According to r²SCAN+D3, CrCl2 [#58] (remark: D3 may have made this false; in its own antiferromagnetic order) has a total magnetic moment per atom of 0.00 μB/atom.
At the r2SCAN level, Ba2YInSe5 [#36] shows a lattice parameter a of 4.288 Å, a unit-cell edge length b of 18.995 Å and a cell parameter along the c axis of 13.450 Å. Experimentally, it has a = 4.252, b = 18.74, c = 13.271 Å (153 K, diffraction, on the paper's own axes).
According to PBE+D3, Gd4GaSbS9 [Aea2] has an enthalpy of formation of -1.66 eV atom⁻¹.
According to revPBE+D3, K4Nb2S11 [#29] has a lattice parameter a of 13.003 Å, a unit-cell edge length b of 7.374 Å and a cell parameter along the c axis of 17.674 Å. When it is measured, a = 13.107, b = 7.471, c = 17.966 Å (293 K, diffraction, on the paper's own axes).
According to vdW-DF-cx, gahnite (ZnAl2O4) has a theoretical energy gap of 4.06 eV.
At the rev-vdW-DF2 level, NiSO4·H2O [C2/c] shows a lattice parameter a of 6.764 Å, a unit-cell edge length b of 7.673 Å, a cell parameter along the c axis of 7.402 Å and a β angle of 117.13 deg. When it is measured, a = 6.829, b = 7.605, c = 7.463 Å (monoclinic kieserite type (alpha), single crystal, 293 K, C2/c setting, single-crystal XRD, on the paper's own axes).
At the AM05 level, CuAl2-type FeGe2 shows a lattice parameter a of 5.804 Å and a cell parameter along the c axis of 4.866 Å. When it is measured, a = 5.906, c = 4.95 Å (CuAl2 type).
At the r²SCAN+rVV10 level, NbRh3 [#221] shows a lattice parameter a of 3.855 Å. Measurements on it find a = 3.857 Å (diffraction).
At the revPBE level, TaCl4 [#12] shows an enthalpy of formation of -1.29 eV atom⁻¹. In the lab, TaCl4 (C2/m) shows a formation enthalpy of -705 kJ/mol (monoclinic, 298 K).
At the optB86b-vdW level, Nb2AlC MAX phase shows an isotropic shear modulus of 117 GPa, an isotropic modulus of elasticity E of 289 GPa, an orientation-averaged Poisson's ratio of 0.233, an elastic constant C11 of 320 GPa, an elastic constant C12 of 97.1 GPa and an elastic constant C13 of 123 GPa. As measured, Nb2AlC (P63/mmc) has a shear modulus of 117 GPa (polycrystal, ultrasonic speeds of sound), a Young's modulus of 286 GPa and a Poisson's ratio of 0.21 (polycrystal, ultrasonic speeds of sound).
According to revPBE+D3, CaGa2O4 [#33] has a V/N of 13.2 Å3/atom. In experiments on it, the volume is 12.69 Å³/atom (diffraction).
According to revPBE, α-Bi2O3 [P21/c] has a lattice parameter a of 5.967 Å, a unit-cell edge length b of 8.675 Å, a cell parameter along the c axis of 7.680 Å and a β angle of 112.99 deg. When Bi2O3 (P21/c) is measured, a = 5.849, b = 8.166, c = 7.51 Å (monoclinic alpha, P21/c setting, on the paper's own axes).